Computed values

Q: What does PET-OMAD-S+D3(BJ) (machine-learned potential) give for SSb2Zn (No. 160) (remark: without LO-TO splitting)?
A: The maximum zone-center phonon frequency (no LO-TO splitting) is 294 cm^-1.

Task: estimate the optPBE-vdW result for NTiZr2 (No. 71) (on the lattice of HfZr2N).
Answer: density of states N(E) averaged over approximately EF ± 0.2 eV 0.710 states/eV per atom and mean Fermi speed 2.915 10⁵ m/s

Experimentally, unstrained BaNb2O6 (P21/c) has a volume of 13.86 Å³/atom (diffraction).
Task: estimate the SevenNet-l3i5 (machine-learned potential) result for BaNb2O6 (C2/m) (-1.6% uniaxial strain along [001]).
Answer: volume 16 A^3/atom

Task: estimate the r²SCAN result for Ag2F5Sc (No. 71).
Answer: volume 14 A^3/atom